| Formula | Space group | expt. | Theory | Result |
|---|---|---|---|---|
| ordered In$_{0.25}$Ga$_{0.75}$N | Pmn2$_1$ | In0.25Ga0.75N (alloy, wurtzite, P63mc): band gap 2.71 eV (film, spectroscopic ellipsometry) | HSE | computed E$_g$ (direct) 2.38 eV; mass density 6.42 g/cm3; E$_{compound}$ − E$_{competing}$ phases 37 meV per atom |
| LaGeS3 | P21/c | - | r²SCANh | computed E$_g$ (direct) 3.13 eV; computed band-gap energy (incl. SOC) 2.93 eV; mass density 4.25 g/cm3; E$_{compound}$ − E$_{competing}$ phases 22 meV per atom |
| chalcopyrite GaCuSe$_2$ | I$\bar{4}$2d | band gap 1.7 eV (chalcopyrite, direct) | HSE | computed E$_g$ (direct) 1.41 eV |
| GaSiO3 | C2/c | - | HSE | computed E$_g$ (direct) 5.46 eV |
| GaMg$_2$AgTe$_4$ | I$\bar{4}$2m | - | HSE | computed E$_g$ (direct) 2.13 eV; computed band-gap energy (incl. SOC) 1.90 eV |
| Th2N2Te | I4/mmm | - | HSE | computed E$_g$ (direct) 2.38 eV; computed band-gap energy (incl. SOC) 1.95 eV |
| Ti3SnO8 | Cmmm | - | HSE | computed E$_g$ (direct) 3.38 eV |
| Sb2TeS2 | C2/m | - | HSE | computed E$_g$ (direct) 1.73 eV |
| Ca$_5$B$_3$O$_9$F | Cm | - | HSE | computed E$_g$ (direct) 6.11 eV |
| InZnAgTe$_3$ | Cm | - | HSE | computed E$_g$ (direct) 0.97 eV |
| Sn$_2$Ca$_5$As$_6$ | Pbam | - | HSE | computed E$_g$ (direct) 0.90 eV |
| ScAs$_5$O$_{14}$ | Pnma | - | HSE | computed E$_g$ (direct) 4.65 eV |
| HgAsO$_3$ | P$\bar{3}$1m | - | HSE | computed E$_g$ (direct) 2.92 eV |
| K$_3$Sb | P6$_3$/mmc | band gap 1.1 eV (α), density 2.35 g/cm³ (hexagonal, calculated density) | HSE06+D3 | computed E$_g$ (direct) 1.12 eV; mass density 2.52 g/cm3; E$_{compound}$ − E$_{competing}$ phases 25 meV per atom |
| Ir$_2$SrP$_2$ | P3$_2$21 | - | HSE | computed E$_g$ (direct) 0.62 eV |
| MgLa$_2$GeO$_6$ | R$\bar{3}$ | - | HSE | computed E$_g$ (direct) 6.11 eV; computed band-gap energy (incl. SOC) 5.98 eV |